Compound	Space group	System	Method	Remark	Magnetic moment per atom [Bohr magnetons per atom]	measured
MnGeCl4	C2/m	-	rVV10	-	0.83	-
cubic MnZn12	Im-3, no. 204	-	HSE12s	-	0.31	-
tetragonal VMoO5	P4/n, no. 85	-	DFT (LDA)	-	0.09	-
C15 TaCo2	Fd-3m, no. 227	-	r2SCAN+rVV10	-	1.03	-
cubic Mn23Si6	Fm-3m, no. 225	at 1.5 GPa	BEEF-vdW	doubtful	0.81	-
orthorhombic MnPtCo4	Cmmm, no. 65	-	DFT (r2SCAN)	-	1.89	-
trigonal HfVS3Te	P3m1, no. 156	-	TM	-	0.19	-
trigonal BaRhSO6	P312, no. 149	+2.25% shear strain between [0001] and [11-20]	HSEsol	-	0.11	-
triclinic C20H12N4NiS8	P-1, no. 2	-	HISS	-	0.04	-
tetragonal Ti4FeCo3	P4/mmm, no. 123	-	DFT (r2SCAN)	doubtful	0.33	-
tetragonal Ti2VPd12	I4/m, no. 87	-	DFT (r2SCAN)	-	0.19	-
tetragonal MnFe8Pt3Pd4	P4mm, no. 99	-	optB88-vdW	-	1.75	-
Fe6AlGe	P4/mmm	-	r2SCAN+rVV10	-	1.85	-
monoclinic Ta4Co3Ir3Al6	C2, no. 5	-	DFT (PBEsol)	-	0.14	-
rhombohedral Y6IrO12	R-3, no. 148	-	DFT (r2SCAN)	-	0.16	-
USn	R-3m	-	DFT (PBEsol)	-	1.02	-
hexagonal CeZnIn	P6_3/mmc, no. 194	+2.25% biaxial strain in the (11-20) plane	LDA (VWN)	-	0.24	-
LaGd2SnO	P4/mmm	-	DFT (r2SCAN)	not the ground state	3.18	-
tetragonal GeV2C2Sn	I-4m2, no. 119	-	DFT (r2SCAN)	-	0.58	-
orthorhombic Ru2IrCo3Ni2	Pmmm, no. 47	-	DFT (PBEsol)	-	0.69	-
Tl2MnSiTe4	I-42m	-	PBEsol+SOC	-	0.00	-
orthorhombic ZrNb3CrN5	Imm2, no. 44	-	DFT (PBEsol)	-	0.15	-
cubic YTiF6	Fm-3m, no. 225	-	revTPSS	-	0.12	-
orthorhombic NiAg	Pmma, no. 51	-	hybrid DFT (HSE06)	-	0.46	-
UPd2Si2	I4/mmm	-	LDA (VWN)	-	0.00	-
D019 Fe3Ga	P63/mmc	-	WC	-	1.56	-
tetragonal YCr2Si2	I4/mmm, no. 139	+1% biaxial strain in the (001) plane	TM	-	0.00	-
tetragonal CsRbIrCl4Br2	I-4m2, no. 119	+3.6% biaxial strain in the (001) plane	DFT (PBEsol)	-	0.11	-
L10 NiPt	P4/mmm	+4.5% shear strain between [001] and [100]	DFT (LDA)	-	0.31	unstrained Ni0.5Pt0.5 (alloy, Fm-3m): saturation moment per atom 0.22 μB (average moment per atom)
rhombohedral Hf2ReMn3	R-3m, no. 166	-	optPBE-vdW	-	0.51	-
R-phase BiFeO3	-	-	r2SCAN0	-	0.00	BiFeO3 (perovskite): saturation moment per atom 0.01 μB (in a saturating field, 5 K, weak ferromagnetism of canted antiferromagnet, epitaxial film, SQUID magnetometry)
cubic Ba2FePbO6	Fm-3m, no. 225	-	r2SCAN-L	not the ground state	0.33	-